Calculated properties

We ran r2SCAN on a (0001)-oriented film of Zr3Al (~10 Å thick, outermost Zr replaced by Nb) and found that its theoretical band gap is 0.00 eV. When the (111) face of Cu3Au-type HfRh3 (11.2 Å thin film) is calculated with r2SCAN, the theoretical band gap is 0.00 eV. Experiment gives bulk HfRh3 (Cu3Au type, Pm-3m) a band gap of 0 eV (a metal, no gap). When the (10-10) face of wurtzite ZnO (P63mc) (5.6 Å thin film) is calculated with HSE06@PBE, the theoretical band gap is 3.00 eV. When bulk ZnO (P63mc) is measured, the band gap is 3.34 eV. We ran WC on the (100) surface of La4Y2O9 (C2/m) (13.5 Å film) and found that its theoretical band gap is 1.93 eV. We ran HSE06@PBE on GaAl2As3 (Imm2) and found that its theoretical band gap is 2.07 eV. We ran PW91 on BaSnO3 (I4/mcm) and found that its theoretical band gap is 0.16 eV. As measured, BaSnO3 (phase not stated) has a band gap of 2.99 eV (single crystal, 297 K, indirect, undoped, extrapolated absorption edge, optical absorption). When the (11-20) face of Ni3Cu3Al2 (R-3m) (10.2 Å thin film) is calculated with PBE, the theoretical band gap is 0.00 eV. When In3PAs2 (Imm2) is calculated with PBEsol (remark: doubtful: so small a gap may close between the k-points), the theoretical band gap is 0.06 eV. When In3PAs2 (alloy, F-43m) is measured, the band gap is 0.7 eV (0 K, transmission edge and photoluminescence). When ZnSiPAs (Cc) is calculated with HSE06@PBE, the theoretical band gap is 1.83 eV. We ran HSE06@PBE on InGaN2 (P3m1) and found that its theoretical band gap is 1.36 eV. As measured, In0.5Ga0.5N (alloy, wurtzite, P63mc) has a band gap of 1.75 eV (film, 295 K, optical absorption). We ran HSE06@PBE on In5GaP6 (P31m) and found that its theoretical band gap is 1.28 eV. When a 2D slab of ordered InSe0.5S0.5 (Pm) (layer number N = 1) is calculated with LDA, the theoretical band gap is 1.56 eV. When the (100) face of LiP5 (Pna21) (5.2 Å thin film) is calculated with HSE06@PBE, the theoretical band gap is 1.33 eV. We ran PBE on rutile TiO2 (P42/mnm) and found that its theoretical band gap is 1.83 eV. Measurements on it find a band gap of 3.05 eV (rutile, crystalline). When ferroelectric LiTaO3 (R3c) is calculated with r2SCAN, the theoretical band gap is 4.17 eV. In the lab, it shows a band gap of 4.7 eV. We ran HSE06 on the (11-20) face of ordered PbTe0.5S0.5 (R-3m) (8.7 Å thin film) and found that its theoretical band gap is 1.71 eV.